Compound; Symmetry; System; Method; V/N [Å³ per atom]; observed
HfMoO5; I4mm; -; PET-MAD-S 1.6 (machine-learned potential); 19.0; -
Sc2Ge2Te5; P-3m1, #164; biaxial ε∥ = +2.4%, (0001) plane; rev-vdW-DF2; 29.4; -
rubidium-intercalated graphite (RbC8); -; under an applied pressure of 16 GPa; DFT (PBE); 11.2; -
PdPt2; P-3m1, #164; -; EAM (force field); 14.9; -
PtSi; Fm-3m; at 12 GPa; DFT-LDA; 14.6; PtSi (Pnma) at ambient pressure: volume = 14.95 Å³/atom (diffraction)
TiTa6; R-3, #148; biaxial ε∥ = +2.25%, (0001) plane; EAM (force field); 18.5; -
GaInAsSb; P3m1, #156; biaxial ε∥ = +1.5%, (0001) plane; r2SCAN meta-GGA; 29.4; -
Cd7Pb; P4/mmm, #123; -; MACE-MPA-0 (machine-learned potential); 24.3; -